crystal; symmetry; case; theory; remark; result; measured
HfZrMo2N4; P2/m, No. 10; -; rMS-RPBEl; doubtful: it includes the strain energy of another functional's geometry; formation enthalpy -0.8 eV atom⁻¹; -
In2AlGaSe4; C2, No. 5; -; r²SCAN; -; "minimum optical phonon frequency ω_min at the Γ point (imaginary modes negative) 10.27 cm⁻¹; average high-frequency dielectric constant 7.418; orientationally averaged refractive index in the long-wavelength limit 2.724"; -
ZrTa3Zn2; Fmm2, No. 42; -; WC; -; density of electronic states g(E) within roughly 0.2 eV on either side of the Fermi level 0.836 states/eV per atom; -
ZrGeO4; Cmmm, No. 65; -; rSCAN; doubtful: it includes the strain energy of another functional's geometry; formation enthalpy -2.7 eV atom⁻¹; -
Zr2Cu3Si; R-3m, No. 166; -; GGA-PBEsol; -; "elastic stiffness coefficient c13 99.66 GPa; elastic stiffness coefficient c33 244.4 GPa; elastic stiffness coefficient c44 76.41 GPa; largest atomic spin magnetic moment 0.492 Bohr magnetons; isotropically averaged Drude plasma energy 3.575 eV; ħω_p,ab 3.255 eV"; -
BaPtWO6; P312; -; HSE06; -; theoretical lowest direct bandgap 3.335 eV; -
ordered AlP0.4As0.6; I-4m2, No. 119; -; GGA-PBEsol; -; "elastic stiffness coefficient c13 58.96 GPa; elastic stiffness coefficient c33 114.6 GPa; elastic stiffness coefficient c44 54.24 GPa; ν_VRH 0.272; HV (empirical estimate) 6.330 GPa; isotropic aggregate VP 6.463 km/s"; -
wurtzite GaP; P6_3mc, No. 186; -; GGA-PBEsol; -; V/N 20 A^3/atom; GaP (F-43m): volume 20.24 Å³/atom (diffraction)
high-pressure delta-V2O5; -; +4.5% biaxial strain in the (010) plane; r²SCAN; -; "first-shell O bond distance (max.) 1.818 angstrom; perpendicular strain ε⊥ along the (010) normal -3.099 %"; -
ZrHfMo; I4mm, No. 107; -; r2SCAN+rVV10; -; "density of electronic states g(E) within roughly 0.2 eV on either side of the Fermi level 1.395 states/eV per atom; average vF 3.232 10⁵ m/s"; -
TlVTe3; C2221; -; vdW-DF-cx; doubtful: it includes the strain energy of another functional's geometry; formation enthalpy -0.2 eV atom⁻¹; -
Sr4Rh4PbSi3; I4mm, No. 107; -; OFR2; doubtful: it includes the strain energy of another functional's geometry; formation enthalpy -0.7 eV atom⁻¹; -
ordered Mg0.5Hg0.5S; R3m, No. 160; -; GGA-PBEsol; -; minimum optical phonon frequency ω_min at the Γ point (imaginary modes negative) 43.25 cm⁻¹; -
K3TeH; Pm-3m, No. 221; -; HSE06; -; theoretical lowest direct bandgap 4.014 eV; -
TlCu3S2; P-3m1, No. 164; -; GGA-PBEsol; -; Debye characteristic temperature from elastic data 168.9 K; -
KAsF4; C2; +1.5% biaxial strain in the (001) plane; GGA-PBEsol; -; theoretical band-gap energy 4.7 eV; -
NiAl4Si; P4/mmm, No. 123; -; r²SCAN; -; minimum optical phonon frequency ω_min at the Γ point (imaginary modes negative) 186.5 cm⁻¹; -
NbAu4; I4/m, No. 87; -; GGA-PBEsol; -; "elastic stiffness coefficient c33 216.6 GPa; elastic stiffness coefficient c44 43.11 GPa; ν_VRH 0.420; isotropic aggregate VP 3.673 km/s; polycrystalline shear wave velocity 1.360 km/s; Debye characteristic temperature from elastic data 179.0 K"; -
Ag3AuSe2; R-3c; on the lattice of Na3AuSe2; HSE06; -; theoretical band-gap energy 1.8 eV; unstrained Ag3AuSe2 (I4132): band gap 0.9 eV (powder, diffuse reflectance)
NbIrTiAl; F-43m, No. 216; -; vdW-DF-C09; not the ground state; magnetic moment 0.4 μ_B/atom; -
Pd5SnSi; P4/mmm; -; r2SCAN+SOC; -; V/N 16 A^3/atom; -
C40 VSi2; P6422; -; PBEsol+DMFT; -; "largest lasting magnetic moment of any d shell in the paramagnetic regime 0.229 Bohr magnetons; largest instantaneous d-shell magnetic moment 1.832 Bohr magnetons; mass enhancement m*/m 1.221"; -
Sn3S3Se2Te; R3, No. 146; -; r2SCAN+D3(BJ); -; theoretical band-gap energy 0.8 eV; -
ordered In0.5Ga0.5P; Cmmm, No. 65; -; LDA; -; V/N 23 A^3/atom; -